DFT results

Calculations on EuPO3 (P312) with r²SCAN+rVV10 yield an E_f of -2.9 eV per atom.
Calculations on tetragonal BaBe₂N₂ (I4/mcm) with DFT (r2SCAN) yield an elastic bulk modulus of 105 GPa, a modulus of rigidity of 64 GPa and a Young's modulus (Y) of 159 GPa.
Experiment gives NaHf2VF11 (C2/m) a volume of 14.25 Å³/atom (diffraction). Calculations on monoclinic NaHf₂VF₁₁ (C2/m) with r²SCAN+U yield a volume per atom of 14 Å3/atom.
With DFT (PBE), we obtain for tetragonal Cs₅GdO₄ (I4̄) a volume per atom of 29 Å3/atom.
With r²SCAN0, we obtain for NaLiCl2 (P4/nmm) a computed minimum vertical gap between the valence and conduction bands of 7.34 eV, a density of 1.91 g/cm^3 and an energy relative to the most stable decomposition products of 76 meV per atom.
With hybrid DFT (HSE06), we obtain for orthorhombic GeCl₂ (Fdd2) a computed bandgap energy of 3.9 eV.
With DFT (r2SCAN), we obtain for rhombohedral Cs₃Mn₂O₈ (R3̄m) an E_f of -1.7 eV per atom.
Calculations on KZn2(BO3)Cl2 (R32) with hybrid DFT (HSE06) yield a computed minimum vertical gap between the valence and conduction bands of 5.99 eV.